DFT results

Formula	Symmetry	System	Theory	Remark	Result	measured
rock-salt barium monotelluride	Fm-3m	at the r2SCAN+rVV10 geometry	G0W0@PBE	-	calculated direct band gap 3.25 eV	-
Cs2AgBiCl6 double perovskite	Fm-3m	-	HSE06	-	a-axis lattice constant 10.893 angstrom	a = 10.751 Å (single crystal, 293 K, single-crystal X-ray diffraction)
Mn2O3	Pbca	-	r²SCAN+D4	in its own antiferromagnetic order	magnetic moment per atom 0.00 μB per atom	-
zinc-blende ZnS	F-43m	-	PBE	-	E_f -0.82 eV/atom	formation enthalpy = -206 kJ/mol (sphalerite, 298 K)
Lu	P63/mmc	-	r²SCAN+rVV10	-	V/N 28.8 Å³/atom	volume = 29.50 Å³/atom (diffraction)
L12-ordered CoPt3	-	-	vdW-DF2	-	shear modulus (isotropic average) 57.2 GPa; aggregate Young's modulus 153 GPa; Poisson's ratio of a randomly oriented polycrystal 0.336; elastic stiffness c11 214 GPa; elastic stiffness c12 126 GPa; elastic stiffness c13 126 GPa	C11 = 297 GPa (L12 ordered (Cu3Au type), single crystal, 300 K, inelastic neutron scattering)
rock-salt titanium(IV) carbide	-	-	r²SCAN+D3	-	a-axis lattice constant 4.309 angstrom	a = 4.328 Å (rock-salt (B1), diffraction database reference)
orthorhombic molybdenum hemicarbide	-	-	MACE-MPA-0 (a learned potential that was trained on PBE), at its own relaxed structure and not DFT's	-	V/N 12.4 Å³/atom	-
normal spinel magnesium aluminium oxide	-	-	PBE0	-	static dielectric constant κ 8.0	static permittivity = 8 (spinel, 298 K, at 1 MHz)
titanium(III) nitride (TiN)	-	-	vdW-DF-cx	-	elastic stiffness c33 646 GPa; elastic stiffness c44 169 GPa; elastic stiffness c66 169 GPa	C44 = 163 GPa (cubic)
Tl3TaS4	I-43m	-	r²SCAN0	-	E_f -0.86 eV/atom	-
PtTe	R-3m	-	r²SCAN+D4	-	V/N 23.0 Å³/atom	volume = 22.65 Å³/atom (diffraction)
LiMgPO4	Pnma	-	PBE	-	E_f -2.54 eV/atom	-
gamma-trigermanium tetranitride	-	-	AM05	-	elastic stiffness c33 378 GPa; elastic stiffness c44 226 GPa; elastic stiffness c66 226 GPa	-
NaCl-type caesium fluoride	-	r2SCAN-optimized structure	QSGW	-	calculated E_gap 11.23 eV	band gap = 9.9 eV (rocksalt)
bismuth oxyselenide (Bi2O2Se)	I4/mmm	-	B3LYP	-	ε_inf 10.3	electronic permittivity = 13.3 (single crystal, in the basal plane, infrared reflectivity fit)
rhombohedral arsenic	-	-	r²SCANh	it relaxed far from the starting structure	a-axis lattice constant 3.578 angstrom; lattice parameter c 15.309 angstrom	a = 3.76, c = 10.55 Å (α (A7), hexagonal axes)
plumbous oxide (PbO)	P4/nmm	-	HSE06	-	static dielectric constant κ 13.6	static permittivity = 25.9 (tetragonal, 298 K)
tetragonal thallium monosulfide	I4/mcm	-	revPBE+D3	-	a-axis lattice constant 7.738 angstrom; lattice parameter c 6.868 angstrom	a = 7.77, c = 6.79 Å (TlSe type, polycrystal, X-ray diffraction)
Eu2ZnGe2OS6	P-421m	-	r2SCAN	-	spin magnetic moment of Eu 6.74 μB	-
cristobalite-type boron orthophosphate	I-4	-	optB86b-vdW	-	E_f -2.39 eV/atom	-
ferrous aluminate (FeAl2O4)	Fd-3m	-	HSEsol	-	calculated E_gap 3.34 eV	-
Rb3Ti3O(PO4)3(P2O7)	Pca21	-	PBE0	-	E_f -2.67 eV/atom	-
dithulium trisulfide (Tm2S3)	Ia-3	r2SCAN-optimized structure	LC-ωPBE	4f levels left out	calculated direct band gap 8.10 eV	-
nickel (Ni)	-	-	revPBE	-	elastic stiffness c33 261 GPa; elastic stiffness c44 125 GPa; elastic stiffness c66 125 GPa	C44 = 124.2 GPa (single crystal, 298 K)
sillenite-type bismuth silicon oxide	-	-	PBEsol, at 300 K with vibrations, on the crystal relaxed again in that	-	V/N 15.7 Å³/atom	volume = 15.63 Å³/atom (diffraction)
NaCl-type baria	-	-	B3LYP	-	static dielectric constant κ 58.7	static permittivity = 34 (dielectric measurement up to radio frequencies)
hexagonal tantalum diboride	-	-	r²SCANh	-	shear modulus (isotropic average) 217 GPa; aggregate Young's modulus 532 GPa; Poisson's ratio of a randomly oriented polycrystal 0.227; elastic stiffness c11 646 GPa; elastic stiffness c12 145 GPa; elastic stiffness c13 217 GPa	shear modulus = 228 GPa (powder), Young's modulus = 551 GPa
potassium mercuricyanide (K2Hg(CN)4)	Fd-3m	-	HSEsol	-	a-axis lattice constant 12.770 angstrom	a = 12.76 Å (spinel)
RuGa2	Fddd	-	r2SCAN	-	calculated E_gap 0.27 eV	band gap = 0.36 eV (polycrystal, 95% dense, Arrhenius fit of resistivity above 500 K)
lorandite (TlAsS2)	-	-	r2SCAN	-	V/N 27.1 Å³/atom	volume = 25.76 Å³/atom (diffraction)
permingeatite (Cu3SbSe4)	-	-	PBE+D3	-	elastic stiffness c33 82.1 GPa; elastic stiffness c44 28.7 GPa; elastic stiffness c66 26.0 GPa	-